Simulation summary

| Crystal | Space group | Method | Bulk modulus K [GPa] | measured |
|---|---|---|---|---|
| Cu13Ta6Nb6O36 | #12 | DFT-r2SCAN | 76 | - |
| Mo6Zn3GaN2 | #155 | DFT-r2SCAN | 243 | - |
| YAlC | #63 | DFT-r2SCAN | 107 | - |
| GaTe | #160 | r2SCAN+rVV10 | 26 | GaTe (C2/m): bulk modulus = 30 GPa (lattice constants under pressure) |